How well do first-principles methods describe C8H8Br2CoN4 (I4122)?

Volume: experiment: 12.41 Å³/atom (293 K, diffraction) | calculated: r2SCAN+rVV10 11.92 Å³/atom